DFT results

With DFT (r2SCAN), we obtain for Zr₂AlSi₂ in P4/mbm, #127 a calculated band gap of 0.0 eV.

With hybrid DFT (HSE06), we obtain for TiSn₉O₂₀ in C2/m, #12 a calculated band gap of 3.3 eV.

With DFT (r2SCAN), we obtain for scandium phosphate in C222₁, #20 a calculated band gap of 5.8 eV. In the lab, ScPO4 (I41/amd) shows an optical gap of 7.0 eV (single crystal, excitonic).

With hybrid DFT (HSE06), we obtain for AgCuInGaTe4 in I-4 a calculated band gap of 1.1 eV.